Computed values

formula & space group & system & measured & theory & remark & result \\
\hline
Li2MnN2 & P-3m1 & +1.5% uniaxial strain along [1-100] & - & LAK & - & max. atomic spin moment m$_s$ 3.121 μ_B; strain energy 1.661 meV/atom; uniaxial stress (tension positive) 4.475 GPa \\
In2GaAlN4 & Cm & +1% biaxial strain in the (001) plane & - & HSE06@PBE & - & calculated bandgap energy 1.7 eV \\
α-ReCsO$_4$ & I4$_1$/amd & - & - & DFT (PBEsol) & doubtful & mean nearest-neighbour (NN) spacing 1.968 angstrom \\
LaTeCl & P6$_3$mc & - & - & PET-MAD-S 1.6+D3(BJ) (machine-learned potential) & - & wavenumber of the lowest-lying optical phonon at the Brillouin zone centre (negative if imaginary) 43.30 cm-1 \\
cubic BP & - & - & BP (F-43m): smallest direct gap = 4.25 eV (film, photo- and electroreflectance) & GW (G₀W₀@PBE) & - & calculated direct band gap 4.329 eV \\
Cs4WTeO6 & P3 & - & - & DFT-LDA & - & volume 25 A^3/atom \\
SnGe4SiN8 & C2/m & - & - & PET-OMAD-S (machine-learned potential) & without LO-TO splitting & highest-frequency Γ mode without LO–TO splitting 820 cm-1 \\
NaFeO2 & C2/m & +2% biaxial strain in the (001) plane & unstrained NaFeO2 (β, Pna21): ordered moment = 4.2 μB (for Fe, 290 K) & PBE+U & - & max. atomic spin moment m$_s$ 4.183 μ_B \\
BiPb$_2$PS$_6$ & C2/m & - & - & PET-OMat-S (machine-learned potential) & - & volume 24 A^3/atom \\
ordered Sn$_{0.5}$Ge$_{0.5}$Sb$_2$Se$_4$ & - & 2D sheet & - & r2SCAN meta-GGA & - & CBM depth below vacuum 4.7 eV \\
HgAgAsS$_3$ & Cc & - & volume = 21.86 Å³/atom (diffraction) & PET-OMAD-S (machine-learned potential) & - & volume 22 A^3/atom \\
ordered PbHf$_{0.5}$Ti$_{0.5}$O$_3$ & I4/m & - & - & DFT (PBE) & - & calculated direct band gap 2.427 eV \\
tetragonal ZrOS & P4/nmm & +1.5% biaxial strain in the (001) plane & - & DFT (PBE) & - & conduction-band effective mass 0.45 m_0 \\
ordered Sn$_{0.25}$Ge$_{0.625}$Si$_{0.125}$ & P3m1 & ε$_{biax}$ = -2.4% in the (0001) plane, all other strains zero & - & DFT (PBEsol) & - & average in-plane stress (tensile positive) -4.210 GPa \\
Na$_6$SbBi & P$\bar{6}$m2 & - & - & PET-MAD-S 1.6 (machine-learned potential) & - & wavenumber of the lowest-lying optical phonon at the Brillouin zone centre (negative if imaginary) 35.17 cm-1 \\
Sn2SeTe & - & sheet, on the lattice of Ge2SeTe & - & MS2 & doubtful: the cells may differ in a second way, such as a distortion that only some of them made, so their differences needn't come from the stated change & electronic DOS in a window of about ±0.2 eV centered on the Fermi energy 0.126 states/eV per atom \\
ordered CuSn$_{0.5}$Ge$_{0.5}$O$_3$ & R3 & - & - & PET-OMat-S (machine-learned potential) & without LO-TO splitting & highest-frequency Γ mode without LO–TO splitting 626 cm-1 \\
CdSO4 & Cmcm & on the lattice of CaSO4 & - & r2SCAN meta-GGA & - & mean nearest-neighbour (NN) spacing 1.624 angstrom; ⟨d$_{NN}$⟩ (Cd site, 8-fold coordination) 2.457 angstrom \\
PtPdTeSe3 & Pc & +3% biaxial strain in the (001) plane & - & optB88-vdW & doubtful: it relaxed to a cell whose proportions differ from the given one's by over 8% & volume 26 A^3/atom \\
HfZr4CN4 & Imm2 & - & - & optB88-vdW & - & electronic DOS in a window of about ±0.2 eV centered on the Fermi energy 0.309 states/eV per atom \\
Ni$_2$HfSrSb$_2$ & R3m & -1% uniaxial strain parallel to [1$\bar{1}$00] & - & DFT (PBEsol) & - & volume 21 A^3/atom \\
Cr$_4$SrO$_8$ & R$\bar{3}$m & - & - & PBE+U & - & magnetic moment per atom 0.8 μB per atom \\
ordered PbS$_{0.5}$Se$_{0.5}$ & R$\bar{3}$m & pressurized to 0.5 GPa & - & MACE-MPA-0 (machine-learned potential) & - & wavenumber of the lowest-lying optical phonon at the Brillouin zone centre (negative if imaginary) 44.73 cm-1 \\
ordered MoS$_{1.5}$Se$_{0.5}$ & P3m1 & - & - & PBE+D3(BJ) & - & calculated direct band gap 1.306 eV \\
Sn4Pb9Si3 & P3m1 & - & - & DFT (PBEsol) & - & volume 35 A^3/atom \\
Mn$_2$LaBaSb$_4$ & I4mm & ε$_{biax}$ = +1.2% in the (110) plane & - & DFT (PBE) & - & out-of-plane strain normal to (110) -0.620 % \\
Ga2AlBP4 & Pm & -4.5% biaxial strain in the (001) plane & - & RPBE+D3 & - & strain energy 51.87 meV/atom; average in-plane stress (tensile positive) -10.54 GPa \\
TaFeSr$_2$O$_6$ & P4/mmm & -0.8% uniaxial strain parallel to [100] & - & SevenNet-0 (machine-learned potential) & - & strain energy 0.718 meV/atom; uniaxial stress (tension positive) -2.220 GPa \\
BaSrCaMgSi2O8 & P3m1 & +3% uniaxial strain along [0001], other dimensions held & - & DFT (PBE) & - & strain energy 7.310 meV/atom; uniaxial stress (tension positive) 5.893 GPa \\
Y2AsPSe8 & I-4m2 & - & - & vdW-DF-cx & - & E$_f$ -0.7 eV atom⁻¹ \\
HfAl & P-6m2 & on the lattice of TiAl & - & DFT (PBE) & - & wavenumber of the lowest-lying optical phonon at the Brillouin zone centre (negative if imaginary) 178.7 cm-1 \\
CuCrSeTe & P3m1 & +1.6% strain along the [0001] axis, no transverse cell relaxation & - & DFT-LDA & - & magnetic moment per atom 0.8 μB per atom \\